[HSEsol] ordered GeS0.2Se0.4Te0.4 (Cm): computed lowest direct bandgap = 0.503 eV
[GLLB-SC] alpha-PbO (P4/nmm): computed lowest direct bandgap = 3.773 eV; vs lab value: smallest direct gap 2.84 eV (300 K, optical absorption)
[AM05] ordered Ge0.5Si0.5C (R3m): computed lowest direct bandgap = 2.022 eV
[HSEsol] orthorhombic BaH2 (001) surface, 3.9 Å film: computed lowest direct bandgap = 3.451 eV
[HSE06@PBE] ZrO2 (100) surface (Pca2_1), 5.3 Å film: computed lowest direct bandgap = 5.663 eV; vs lab value: bulk ZrO2 (monoclinic, P21/c): smallest direct gap 5.3 eV (electron energy loss spectroscopy)
[rSCAN] B2NP (R3m): computed lowest direct bandgap = 1.633 eV
[PBE+D3] rhombohedral perovskite LaAlO3 (11-20) surface, 5.4 Å film: computed lowest direct bandgap = 3.925 eV; vs lab value: bulk LaAlO3 (perovskite, R-3c): band gap 5.6 eV
[HSE06@PBE] CaC2-II: computed lowest direct bandgap = 3.916 eV